Calculated properties

r2SCAN run on kesterite Cu2ZnSnSe4 in I-4, at 3 GPa finished: average volume per atom = 22.2 Å^3/atom [observed: Cu2ZnSnSe4 (I-42m) at ambient pressure: volume 22.93 Å³/atom (diffraction)]